First-principles data

[r2SCAN meta-GGA] GaBiO4 in Cmmm: volume per atom = 12 Å³/atom
[r2SCAN+rVV10] Co2C in Pnnm, +2.4% uniaxial strain along [100]: volume per atom = 9 Å³/atom [experiment: unstrained Co2C (Pnnm): volume = 9.38 Å³/atom (diffraction)]
[PET-OMat-S (machine-learned potential)] TaW2MoP4 in P-6m2: volume per atom = 15 Å³/atom
[DFT (PBEsol)] Al8Ti3Y in R3m: volume per atom = 17 Å³/atom